r2SCAN predicts that Ga2Sn2S5 (Pna21, No. 33) has a calculated energy band gap of 1.98 eV. Measurements on Ga2Sn2S5 (orthorhombic) find a band gap of 2.02 eV.
r2SCAN+rVV10 gives LaY2Te4 (Cmcm) a calculated energy band gap of 0.00 eV.
HSE06 predicts that Zr3O3N2 (Cmcm) has a calculated energy band gap of 4.49 eV.
an optimally tuned hybrid with spin-orbit coupling predicts that La2ZnO4 (Pnma, No. 62) has a calculated energy band gap of 5.11 eV.
r2SCAN gives NiSn(BO3)2 (R-3, No. 148) a calculated energy band gap of 3.26 eV.
HSE06 predicts that PtSeO4 (P42/m, No. 84) has a calculated energy band gap of 3.61 eV.
HSE06 predicts that Na2HfSi2O7 (P-1, No. 2) has a calculated energy band gap of 6.48 eV.
r2SCAN predicts that Lu2ZrO5 (Cmcm, No. 63) has a calculated energy band gap of 4.54 eV.
DD-RSH-CAM with spin-orbit coupling predicts that AgAlTeS (Cc, No. 9) has a calculated energy band gap of 2.81 eV.
r2SCAN gives RbAg3Al2 (P6/mmm, No. 191) a calculated energy band gap of 0.00 eV.
HSE06 predicts that BiRhO3 (Pnma, No. 62) has a calculated energy band gap of 1.71 eV. Measurements on BiRhO3 (Pnma) find a band gap of 1.3 eV (powder, diffuse reflectance).
HSE06 predicts that Zn2SiTe4 (I-4, No. 82) has a calculated energy band gap of 1.60 eV.
rev-vdW-DF2 gives BiSb (R3m) a calculated energy band gap of 0.00 eV.
r2SCAN+U+rVV10 gives BaCoO2 (P3121, No. 152) a calculated energy band gap of 1.82 eV.
r2SCAN gives Ba2LaNi3O7 (Pmmm, No. 47) a calculated energy band gap of 0.00 eV.
r2SCAN0 gives pyrochlore La2Hf2O7 (Fd-3m) a calculated energy band gap of 7.13 eV. Experiment gives La2Hf2O7 (Fd-3m) a band gap of 5.6 eV (film, photoconductivity).
r2SCAN gives Mg2MnFe3 (P63/mmc, No. 194) a calculated energy band gap of 0.00 eV.
r2SCAN gives YZrPt6 (Fm-3m, No. 225) a calculated energy band gap of 0.00 eV.
HSE06 gives CaY4Ge3O13 (P63, No. 173) a calculated energy band gap of 5.35 eV.
HSE06 gives BaSnO2 (P21/c, No. 14) a calculated energy band gap of 2.25 eV.
HSE06 gives Sc3AlO6 (R-3, No. 148) a calculated energy band gap of 6.31 eV.
HSE06 predicts that Ca2FeO3Br (P4/nmm) has a calculated energy band gap of 3.88 eV.
B3LYP predicts that Cd4TeSe3 (P-43m, No. 215) has a calculated energy band gap of 1.44 eV.
HSE06 gives Ba4Ce2In2O11 (Pm, No. 6) a calculated energy band gap of 3.67 eV.
r2SCAN predicts that Sc2SnTe4 (Pnma, No. 62) has a calculated energy band gap of 0.80 eV.
HSE06 gives Zr3SnO8 (I-42m, No. 121) a calculated energy band gap of 5.62 eV.
HSE06 predicts that Mg4Nb6O19 (I23, No. 197) has a calculated energy band gap of 3.84 eV.
HSE06 gives BaSi7P10 (P1, No. 1) a calculated energy band gap of 1.33 eV.
r2SCAN+rVV10 gives SrZnSe2 (Amm2, No. 38) (no spin) a calculated energy band gap of 1.61 eV.
HSE06 predicts that Hf15SiO32 (P1) has a calculated energy band gap of 5.80 eV.
r2SCAN+rVV10 predicts that Nb3SbTe3 (P63/m) has a calculated energy band gap of 0.00 eV.
r2SCAN gives Nd3S4 (I4/mmm, No. 139) (remark: 4f levels left out) a calculated energy band gap of 0.00 eV.